First-principles data

- rhombohedral ZnGaAsS (No. 160), -0.8% (0001) biaxial strain: r2SCAN+D3(BJ)-ATM computed direct gap E_g,dir 1.546 eV
- orthorhombic ScIn2S4 (No. 74), +4.5% shear deformation between [100] and [001]: DFT (r2SCAN) ⟨d_NN⟩ 2.569 Å, distance from sulfur to the closest atom in its first coordination shell 2.527 Å, largest S–ligand distance in the first coordination shell 2.679 Å
- rhombohedral Na2HgSnCl6 (No. 146): DFT (r2SCAN) (remark: without LO-TO splitting) ω_max(Γ) 235 cm⁻¹
- Fe4Co2PdNi (Amm2): PET-OMat-S (machine-learned potential) lowest Γ-point phonon frequency excluding acoustic modes (imaginary reported as negative) 68.64 cm⁻¹
- Pb2AuO2I (R-3m): hybrid DFT (HSE06) computed E_gap 2.6 eV
- orthorhombic AgTlMnTe2 (No. 22), under an applied pressure of 0.5 GPa: PBEsol+DMFT computed E_gap 1.1 eV
- Ru3Co2Ga5 (R-3m): MACE-MPA-0 (machine-learned potential) shear modulus (VRH average) 77.43 GPa, Hill Young's modulus E_H 203.7 GPa, elastic modulus C11 293.7 GPa, elastic modulus C12 132.5 GPa, elastic modulus C13 127.4 GPa, elastic modulus C33 295.6 GPa
- monoclinic C3H9ClSi (No. 11): HSE06+D3 volume per atom 11 Å³/atom [experiment: volume 11.72 Å³/atom (157 K, diffraction)]
- hexagonal TaWN2 (No. 187), -3.6% (0001) biaxial strain: optB88-vdW (remark: without LO-TO splitting) ω_max(Γ) 549 cm⁻¹
- rhombohedral Li2CsAsI6 (No. 148): PBE0 volume per atom 43 Å³/atom
- orthorhombic Ba2SrZn3In9 (No. 42): DFT-PBEsol ΔH_f -0.4 eV per atom
- CdSnSTe (Cm), at 4.5 GPa: PET-OMat-S (machine-learned potential) volume per atom 25 Å³/atom
- rhombohedral CaCoNi2Ga4 (No. 166): DFT (r2SCAN) volume per atom 16 Å³/atom
- RhNiCu3Al5 (P4mm): DFT (r2SCAN) N(E) within ~0.2 eV of E_F 0.297 states/eV per atom
- LaZn3Al (I4mm), -0.8% uniaxial strain along [110]: PET-OMat-S (machine-learned potential) volume per atom 20 Å³/atom
- In7N3As3Sb (Imm2): DFT-PBEsol ΔH_f 0.1 eV per atom
- hexagonal Ga2GeN (No. 194): DFT (LDA) computed E_gap 0.0 eV
- tetragonal CrTaF6 (No. 123), P4/mmm ordered phase, 67% dissimilar pairs: hybrid DFT (HSE06) net magnetization 0.5 μB/atom
- orthorhombic Ru4Ni2Pd3 (No. 71): DFT (r2SCAN) N(E) within ~0.2 eV of E_F 1.188 states/eV per atom
- orthorhombic Rb2PtBrCl2I (No. 38): hybrid DFT (HSE06) density 4.093 g cm⁻³, ⟨d_NN⟩ 2.691 Å, lattice constant a 4.636 Å, unit cell dimension b 11.45 Å, cell parameter along the c axis 9.840 Å, average distance from the Pt site to its 4 nearest neighbors 2.421 Å
- hexagonal LuSeH (No. 187): DFT (r2SCAN) ΔH_f -1.6 eV per atom
- tetragonal Sc3IrZn2 (No. 139), -1% (001) biaxial strain: PET-OMat-S (machine-learned potential) strain energy per atom 1.626 meV atom⁻¹, average in-plane stress (tensile positive) -1.438 GPa
- In2BP2As (I-4m2): PET-OMat-S (machine-learned potential) (remark: without LO-TO splitting) ω_max(Γ) 568 cm⁻¹
- hexagonal Cu3Sn (No. 194): DFT (LDA) (remark: doubtful) N(E) within ~0.2 eV of E_F 0.276 states/eV per atom